1. PbSi4C3Ge2 in R3m: GFN1-xTB (tight binding) atomic volume 16 Å³/atom
2. rhombohedral ZnCdLi2F6 in R3: SevenNet-l3i5 (machine-learned potential) formation energy per atom -2.6 eV atom⁻¹
3. trigonal NbTa2HfN4 in P3m1, ordering with P3m1 symmetry, 10% of pairs unlike: r2SCAN (remark: doubtful: it includes the strain energy of another functional's geometry) energy measured from that of the P3m1 ordering with an unlike-pair fraction of 20% 4.998 meV atom⁻¹
4. monoclinic HfSi5N8 in Pm: MACE-MPA-0 (machine-learned potential) lowest zone-centre optic mode frequency (negative when imaginary) 74.33 1/cm
5. Mn3CuZn4 in Cmmm: SevenNet-l3i5 (machine-learned potential) atomic volume 14 Å³/atom
6. monoclinic WNiO4 in P2/c, [100] axis strained uniaxially by +3%: SevenNet-l3i5 (machine-learned potential) (remark: not the ground state; without LO-TO splitting) ω_max(Γ) 834 1/cm; vs measured: unstrained WNiO4 (wolframite, monoclinic P2/c): highest zone-centre phonon 890 cm⁻¹ (powder, Raman spectroscopy)
7. orthorhombic Pt3Cs2S2Se2 in Fmm2, [100] axis strained uniaxially by +3%: LAK (remark: doubtful) CBM effective mass 0.90 m0
8. monoclinic SnGeSi4O12 in C2, at 4 GPa: PBE atomic volume 13 Å³/atom
9. 4Hb-TaSe2, ε_biax = -2.4% in the (0001) plane: PBE+D3(BJ) unit-cell parameter a 3.345 Å, c 24.79 Å, crystallographic density D_x 9.372 g/cm3, mean nearest-neighbor separation 2.579 Å, shortest Ta–X distance (X in the first shell) 2.577 Å, longest Ta bond length in the first coordination shell 2.581 Å; vs measured: unstrained TaSe2 (2H, P63/mmc): density 8.66 g/cm³; unstrained TaSe2 (P63/mmc): a = 3.46, c = 25.18 Å (diffraction)
10. cubic Zn2HgMg in Fm-3m: PBE calculated band gap 0.0 eV
11. orthorhombic GeSiO4 in Fmmm: revPBE calculated minimum vertical band gap 4.249 eV
12. trigonal Nb5ZrCN5 in P3m1, [11-20] axis strained uniaxially by +2%: r2SCAN D(E) averaged from about 0.4 eV below to about 0.4 eV above E_F 0.264 states/eV per atom, strain energy 5.821 meV atom⁻¹, longitudinal stress in uniaxial tension (+) or compression (−) 9.050 GPa
13. BiTaSe4, sheet, +1% uniaxial strain in its plane, at right angles to a shortest lattice vector: MS2 D(E) averaged from about 0.2 eV below to about 0.2 eV above E_F 0.271 states/eV per atom
14. monoclinic Ni3IrGe2Si2 in Pm, ε_biax = +2% in the (001) plane: LDA atomic volume 13 Å³/atom
15. trigonal PbSi5C3Ge3 in P3m1, +2.25% [1-100] uniaxial strain, lateral dimensions fixed: PBEsol mean nearest-neighbor separation 2.092 Å, shortest Si–X distance (X in the first shell) 1.875 Å, longest Si bond length in the first coordination shell 2.387 Å
16. tetragonal Ni2HfSi2 in I4/mmm, under biaxial strain of +2.4% in the (001) plane, other dimensions fixed: PET-OMAD-S (machine-learned potential) strain energy 15.90 meV atom⁻¹, mean in-plane normal stress in the tension-positive convention 7.591 GPa